Simulation summary

- Li2InI3 in P-4m2, no. 115, at 4 GPa: LDA cell volume per atom 27.1 Å^3/atom
- CsScCdCl6 in P312: HSE06 cell volume per atom 34.1 Å^3/atom
- 6H-cadmium iodide in P3m1, no. 156: r2SCAN+D3(BJ)-ATM cell volume per atom 36.5 Å^3/atom; vs observed: CdI2 (R-3m): volume = 35.47 Å³/atom (diffraction)
- Ca3GeO in Imma, no. 74, +1.5% (001) biaxial strain: HSE06 cell volume per atom 21.5 Å^3/atom; vs observed: unstrained Ca3GeO (Pm-3m): volume = 21.14 Å³/atom (diffraction)
- Rh2In2Sn in P-3m1, no. 164, -1.5% (0001) biaxial strain: BLYP cell volume per atom 21.2 Å^3/atom
- HfAuAl in F-43m, no. 216: PET-OMAD-S (machine-learned potential) cell volume per atom 20.1 Å^3/atom
- Mg2AsH in R-3m: HSE06 cell volume per atom 15.6 Å^3/atom
- Zr2GaN in R-3m, no. 166: SevenNet-0 (machine-learned potential) cell volume per atom 16.5 Å^3/atom
- Au6Sn2Bi3Sb in Amm2, no. 38: r²SCAN cell volume per atom 24.4 Å^3/atom
- WTi4 in C2/m: EAM (force field) cell volume per atom 17.5 Å^3/atom
- BeCd3Se4 in P-43m, no. 215: PBEsol cell volume per atom 24.9 Å^3/atom
- Pt4GaSn in P4/mmm: WC cell volume per atom 17.8 Å^3/atom
- 2H-germanium, +1.2% (11-20) biaxial strain: rSCAN cell volume per atom 23.4 Å^3/atom; vs observed: unstrained Ge (Fd-3m): volume = 22.63 Å³/atom (298 K, diffraction)
- Pt4Si in I4/m, no. 87: LDA cell volume per atom 14.7 Å^3/atom
- PdAuAgIn in P42/mmc, no. 131: SevenNet-0 (machine-learned potential) cell volume per atom 18.0 Å^3/atom
- MgCdZn2Se2S2 in C2, no. 5: MACE-MPA-0 (machine-learned potential) cell volume per atom 24.1 Å^3/atom